[optB88-vdW] monoclinic LaSbS₂Br₂ (No. 14): V/N = 28.4 Å³ per atom; vs experimental value: volume 28.48 Å³/atom (diffraction)